compound, symmetry, system, functional, result, experiment
SiGe, Cm, (001)-plane biaxial strain: +2.4%, PBEsol, unit-cell edge length a 13.34 angstrom; unit-cell edge length b 4.027 angstrom; unit-cell edge length c 6.724 angstrom; ρ_calc 3.774 g/cm^3; ⟨dNN⟩ 2.412 angstrom; minimum first-shell coordination distance d_min of Ge 2.406 angstrom, -
TaPtS2Se2, C2/m, -, rVV10, average DOS within approximately ±0.2 eV of the Fermi level 0.549 states/eV per atom, -
LaSr4, R-3m, -, r2SCAN, average DOS within approximately ±0.2 eV of the Fermi level 1.600 states/eV per atom, -
Mo3ReS6Se2, P3m1, -, LDA, net magnetic moment μ 0.00 μ_B/atom, -
hP12-tungsten diboride, P63/mmc, -, MACE-MPA-0 (machine-learned potential), bulk modulus B 327 GPa, "bulk modulus 349 GPa (powder, ultrasonic)"
potassium hexahydridoplatinate (K2PtH6), Fm-3m, (110)-plane biaxial strain: +2.4%, PET-OMat-S (machine-learned potential), energy relative to the unstrained structure 1.617 meV atom⁻¹; average in-plane stress (σxx + σyy)/2 (tensile > 0) 0.682 GPa, -
CaCdZn2O4, Amm2, -1.5% biaxial strain in the (010) plane, HSE06, calculated minimum vertical band gap 2.361 eV, -
Sn2Si3C4Ge, R3m, pressurized to 6 GPa, rev-vdW-DF2, volume per atom 14.0 Å³ per atom, -
La2FeCoO6, C2/m, -, PBEsol, ρ_calc 7.358 g/cm^3; ⟨dNN⟩ 2.012 angstrom; unit-cell edge length a 7.622 angstrom; unit-cell edge length b 7.585 angstrom; unit-cell edge length c 7.630 angstrom; conventional unit cell angle β 90.91 deg, -
Pb5Sn2S5Se2, R3m, -, PET-OMAD-S (machine-learned potential), Voigt–Reuss–Hill shear modulus 24.47 GPa; Young's modulus (Voigt–Reuss–Hill average) 63.60 GPa; elastic stiffness coefficient c11 85.39 GPa; elastic stiffness coefficient c12 29.05 GPa; elastic stiffness coefficient c13 44.79 GPa; elastic stiffness coefficient c33 67.91 GPa, -
tin tetrachloride (SnCl4), P2/c, -, PBE+D3(BJ), lowest zone-centre optic mode frequency (negative when imaginary) 42.40 cm-1, -
w-boron nitride, -, "+1.5% biaxial strain parallel to (10-10), zero out-of-plane strain", PBEsol, lowest zone-centre optic mode frequency (negative when imaginary) 464.6 cm-1; average electronic part of the relative permittivity 4.670; orientationally averaged refractive index in the long-wavelength limit 2.161, "unstrained BN (phase not stated): electronic permittivity 4.5 (optical dielectric constant), refractive index 2.117 (at 589 nm, cation coordination 4, mean if anisotropic)"
h-magnesium oxide, -, -, RPBE, volume per atom 12.0 Å³ per atom, "MgO (Fm-3m): volume 9.31 Å³/atom (296 K, diffraction)"
DyMnAl3, P4/mmm, -, PBE, E_f -0.33 eV/atom, -
damiaoite (PtIn2), -, -, PBEsol, elastic stiffness coefficient c44 32.83 GPa, -
CeMo2CSi2, P4/mmm, (110)-plane biaxial strain: +1%, MACE-MPA-0 (machine-learned potential), volume per atom 16.4 Å³ per atom, -